DFT results

cobalt chromium gallium oxide (Co2CrGaO6) [R3, No. 146]; PET-OMat-S (machine-learned potential); softest optical mode frequency at q = 0 (negative if unstable): 201.7 cm-1
intermetallic Ta2Pt [I4/mcm, No. 140]; SOGGA; softest optical mode frequency at q = 0 (negative if unstable): 79.56 cm-1
barium cadmium copper oxide (BaCdCu4O6) [Pmm2, No. 25]; SevenNet-0 (machine-learned potential); softest optical mode frequency at q = 0 (negative if unstable): 47.70 cm-1
Co2AsO6 [P-31m]; PET-OMat-S (machine-learned potential); softest optical mode frequency at q = 0 (negative if unstable): 226.8 cm-1
titanium telluride (Ti3Te) [Pm-3n, No. 223]; DFT (PBEsol); softest optical mode frequency at q = 0 (negative if unstable): 102.9 cm-1
intermetallic Zr6OsNi [I4/mmm, No. 139]; MACE-MPA-0 (machine-learned potential); softest optical mode frequency at q = 0 (negative if unstable): 71.03 cm-1
vanadium palladium nitride (V3PdN) [Pm-3m, No. 221]; BEEF-vdW; softest optical mode frequency at q = 0 (negative if unstable): 158.9 cm-1
zirconium silver antimonide (ZrAgSb) [Pnma, No. 62]; r2SCAN meta-GGA; softest optical mode frequency at q = 0 (negative if unstable): 45.81 cm-1
HfAu4 [I4/m]; PET-OMAD-S (machine-learned potential); softest optical mode frequency at q = 0 (negative if unstable): 75.93 cm-1
lanthanum rhodium aluminum silicide (LaRhAl4Si2) [P4/mmm, No. 123]; DFT (PBEsol); softest optical mode frequency at q = 0 (negative if unstable): 97.76 cm-1
intermetallic Fe7Ni [I4/mmm, No. 139]; EAM (force field); softest optical mode frequency at q = 0 (negative if unstable): 154.4 cm-1
lithium silver scandium selenide (LiAgSc2Se4) [I-4, No. 82]; DFT (PBEsol); softest optical mode frequency at q = 0 (negative if unstable): 33.84 cm-1; orientationally averaged electronic relative permittivity ε_r,∞: 6.375; zero-frequency electronic refractive index (directional average): 2.525; birefringence Δn (n_e − n_o): -0.006
intermetallic Zr8NiPtGa2 [P422, No. 89]; MACE-MPA-0 (machine-learned potential); softest optical mode frequency at q = 0 (negative if unstable): 76.79 cm-1
intermetallic MoPtCo [P2_1/m, No. 11]; MACE-MPA-0 (machine-learned potential); softest optical mode frequency at q = 0 (negative if unstable): 105.7 cm-1
intermetallic TaPd2Au [R-3m, No. 166]; PET-MAD-S 1.6 (machine-learned potential); softest optical mode frequency at q = 0 (negative if unstable): 49.45 cm-1
wurtzite LiBr [P6_3mc, No. 186]; DFT (PBEsol); softest optical mode frequency at q = 0 (negative if unstable): 43.16 cm-1; orientationally averaged electronic relative permittivity ε_r,∞: 2.845; zero-frequency electronic refractive index (directional average): 1.687; birefringence Δn (n_e − n_o): 0.013 [experiment: LiBr (Fm-3m): electronic permittivity 3.16 (293 K), refractive index 1.784 (at 589 nm, 298 K)]
InAlSe2 [P4/mmm]; optPBE-vdW; softest optical mode frequency at q = 0 (negative if unstable): -56.93 cm-1
intermetallic Ti2NbAl9 [C2/m, No. 12]; PET-MAD-S 1.6 (machine-learned potential); softest optical mode frequency at q = 0 (negative if unstable): 128.2 cm-1
C3H20Cl2N2O5Pt [P-1, No. 2], under 1 GPa pressure; r²SCAN+D3(BJ); softest optical mode frequency at q = 0 (negative if unstable): -122.4 cm-1
strontium silicide (SrSi6) [P4/mmm, No. 123]; PET-OMat-S (machine-learned potential) (remark: doubtful: it relaxed to a cell whose proportions differ from the given one's by over 8%); softest optical mode frequency at q = 0 (negative if unstable): -173.9 cm-1
C28H18N2O2 [P2_1/c, No. 14], under 6 GPa pressure; r²SCAN+D3(BJ); softest optical mode frequency at q = 0 (negative if unstable): 27.87 cm-1
MgCo2In [P4/mmm]; MACE-MPA-0 (machine-learned potential); softest optical mode frequency at q = 0 (negative if unstable): 82.24 cm-1
CsNa2Bi [Fm-3m]; r2SCAN meta-GGA; softest optical mode frequency at q = 0 (negative if unstable): 55.97 cm-1
intermetallic V2Ni5Pd5 [Pmmm, No. 47]; PET-OMat-S (machine-learned potential); softest optical mode frequency at q = 0 (negative if unstable): 76.75 cm-1